Formula  Symmetry  Case  experiment  Method  Volume per atom [A^3/atom]
orthorhombic Ba₂Te₂SeS₃  Fmm2  -  -  PET-OMAD-S (machine-learned potential)  28.1
trigonal CsInRuH₆  P312  -  -  HSE06 hybrid DFT  14.5
Na2ScF5  Immm  at 6 GPa  -  HSE06 hybrid DFT  13.2
PbBi2S4  R-3m  -  PbBi2S4 (Pnma): volume = 24.86 Å³/atom (diffraction)  r2SCAN+rVV10  26.1
VMo  Cmmm  -  -  vdW-DF-cx  14.3
orthorhombic ScInGaAl  Pmmm  -  -  AM05  18.4
tetragonal Na₂LiSbS₄  P4̄2m  -  -  PET-OMat-S (machine-learned potential)  37.4
rhombohedral YScIn₂N₄  R3̄m  -  -  GGA-PBEsol  12.6
trigonal Fe₂Co₃Ge  P3̄m1  -3% uniaxial strain along [0001]  -  r2SCAN+rVV10  11.3
InS  Fmm2  -  InS (Pnnm): volume = 23.29 Å³/atom (diffraction)  HSE06+D3  27.2
tetragonal Y₂LaCu  P4mm  -  -  PET-OMat-S (machine-learned potential)  28.3
anatase TiO₂  I4₁/amd  +1% uniaxial strain along [110]  unstrained TiO2 (I41/amd): volume = 11.36 Å³/atom (diffraction)  Buckingham (force field)  11.4